{"compound": "rhombohedral LaCuS3", "space_group": "R-3c", "method": "LDA", "average DOS within approximately ±0.4 eV of the Fermi level [states/eV per atom]": 0.398}
{"compound": "rhombohedral SnSi6CGe6", "space_group": "R3m", "method": "GFN1-xTB (tight binding)", "average DOS within approximately ±0.4 eV of the Fermi level [states/eV per atom]": 0.106}
{"compound": "tetragonal TaIrGe", "space_group": "P4/nmm", "method": "PBEsol", "average DOS within approximately ±0.4 eV of the Fermi level [states/eV per atom]": 0.338, "ΔE relative to the F-43m configuration [meV/atom]": 305.6}
{"compound": "monoclinic Au2SnBi", "space_group": "Cm", "method": "PBEsol", "remark": "doubtful", "average DOS within approximately ±0.4 eV of the Fermi level [states/eV per atom]": 0.381}
{"compound": "monoclinic NiPtTe10", "space_group": "C2/m", "system": "+2% biaxial strain parallel to (001)", "method": "HISS", "average DOS within approximately ±0.4 eV of the Fermi level [states/eV per atom]": 0.294}
{"compound": "tetragonal CaZn", "space_group": "P4/mmm", "method": "r2SCAN", "average DOS within approximately ±0.4 eV of the Fermi level [states/eV per atom]": 0.643}
{"compound": "Mo2V2STe7", "space_group": "P3m1", "method": "LDA", "average DOS within approximately ±0.4 eV of the Fermi level [states/eV per atom]": 0.467, "electron spin polarization in an energy window around EF [%]": -10.60, "max. atomic spin moment ms [μB]": 0.947}
{"compound": "orthorhombic SrCaSe4", "space_group": "Imma", "method": "r2SCAN", "average DOS within approximately ±0.4 eV of the Fermi level [states/eV per atom]": 0.334}
{"compound": "tetragonal CrSe", "space_group": "I-4m2", "measured": "CrSe (P63/mmc): ordered moment 2.9 μB (powder, for Cr, in the basal plane, neutron diffraction)", "method": "AM05+SOC", "average DOS within approximately ±0.4 eV of the Fermi level [states/eV per atom]": 0.446, "max. atomic spin moment ms [μB]": 3.405, "highest atom-resolved orbital moment mL in absolute value [μB]": 0.006}
{"compound": "NiAgB2F8", "space_group": "P-3m1", "system": "on the lattice of PdAgB2F8", "method": "optB88-vdW", "average DOS within approximately ±0.4 eV of the Fermi level [states/eV per atom]": 0.312, "electron spin polarization in an energy window around EF [%]": -74.02, "max. atomic spin moment ms [μB]": 1.212}
{"compound": "monoclinic Pd2TeSe3", "space_group": "Pc", "system": "+1.5% (010) biaxial strain, out-of-plane dimension fixed", "method": "vdW-DF2", "average DOS within approximately ±0.4 eV of the Fermi level [states/eV per atom]": 0.580}
{"compound": "orthorhombic Sc2NiB4", "space_group": "Ibam", "method": "BEEF-vdW", "average DOS within approximately ±0.4 eV of the Fermi level [states/eV per atom]": 0.461}
{"compound": "CaPd6Bi", "space_group": "Cmmm", "system": "Cmmm order", "method": "r2SCAN", "average DOS within approximately ±0.4 eV of the Fermi level [states/eV per atom]": 0.441, "ΔE relative to the P4/mmm configuration [meV/atom]": -12.53}
{"compound": "orthorhombic YbRuO3", "space_group": "Pnma", "method": "PBEsol", "average DOS within approximately ±0.4 eV of the Fermi level [states/eV per atom]": 1.935, "electron spin polarization in an energy window around EF [%]": -58.74, "max. atomic spin moment ms [μB]": 0.715}
{"compound": "tetragonal MnFePdNi9", "space_group": "P4mm", "method": "LDA (VWN)", "average DOS within approximately ±0.4 eV of the Fermi level [states/eV per atom]": 1.276, "electron spin polarization in an energy window around EF [%]": -23.06, "max. atomic spin moment ms [μB]": 2.953}
{"compound": "orthorhombic TiTaO4", "space_group": "P21212", "method": "r2SCAN", "average DOS within approximately ±0.4 eV of the Fermi level [states/eV per atom]": 0.388, "electron spin polarization in an energy window around EF [%]": 60.99, "max. atomic spin moment ms [μB]": 0.750, "ΔE relative to the P21/c configuration [meV/atom]": 18.30}
{"compound": "orthorhombic Ni2N", "space_group": "Pbcn", "method": "HSE06", "average DOS within approximately ±0.4 eV of the Fermi level [states/eV per atom]": 0.441}
{"compound": "triclinic Ir2RhSe8", "space_group": "P-1", "method": "r2SCAN", "average DOS within approximately ±0.4 eV of the Fermi level [states/eV per atom]": 0.348}
{"compound": "tetragonal BaCaMnCoO5", "space_group": "I4/mmm", "system": "+2% uniaxial deformation along [001]", "method": "optPBE-vdW", "average DOS within approximately ±0.4 eV of the Fermi level [states/eV per atom]": 0.492, "electron spin polarization in an energy window around EF [%]": -33.83, "max. atomic spin moment ms [μB]": 3.032}
{"compound": "tetragonal Zr3TiPt4Pd8", "space_group": "I4/mmm", "method": "GAM", "average DOS within approximately ±0.4 eV of the Fermi level [states/eV per atom]": 0.754}
{"compound": "orthorhombic Zr2Cr2CN3", "space_group": "Imm2", "system": "spin-polarized, FM", "method": "TM", "average DOS within approximately ±0.4 eV of the Fermi level [states/eV per atom]": 0.476, "electron spin polarization in an energy window around EF [%]": 1.80, "max. atomic spin moment ms [μB]": 0.709}
{"compound": "Pb5Se5S", "space_group": "C2/m", "method": "PBEsol", "average DOS within approximately ±0.4 eV of the Fermi level [states/eV per atom]": 0.539}
{"compound": "tetragonal Mn5B3", "space_group": "I4/mcm", "method": "r2SCAN", "average DOS within approximately ±0.4 eV of the Fermi level [states/eV per atom]": 0.435, "electron spin polarization in an energy window around EF [%]": 33.29, "Voigt–Reuss–Hill shear modulus [GPa]": 167.2, "Hill-averaged Young's modulus [GPa]": 389.6, "C11 [GPa]": 435.7, "C12 [GPa]": 44.05}
{"compound": "tetragonal Si3CGe2", "space_group": "P-4m2", "method": "PBEsol+D3(BJ)", "average DOS within approximately ±0.4 eV of the Fermi level [states/eV per atom]": 0.104}